At the PBE+D3(BJ) level, Pt2SnTe6 (platinum tin telluride) (space group P-3m1) shows a lattice constant a of 4.088 Å, a c-axis length of 16.18 Å, a ρ of 9.037 g/cm3, a mean nearest-neighbour distance of 2.805 Å, a minimum distance from Sn to its nearest neighbors of 2.995 Å and a longest Sn–X distance (X = first-shell neighbor) of 2.995 Å.
According to PBE, antiperovskite Fe3RhN (space group Pm-3m) ((001)-plane biaxial strain: +1%, cell clamped out of plane) has a magnetic moment per atom of 1.84 Bohr magnetons per atom. When unstrained Fe3RhN (Pm-3m) is measured, the saturation moment per atom is 1.66 μB (powder, saturation magnetisation).
At the PET-OMAD-S+D3(BJ) (machine-learned potential) level, rock-salt MgO (-1.2% isotropic strain within the (001) plane) shows an E_strain of 3.074 meV atom⁻¹ and an avg. in-plane stress (+ = tension) of -4.593 GPa.
According to LDA, a sheet of SnPtSe4 (-2% biaxial strain in its plane) has a CBM depth below vacuum of 4.86 eV.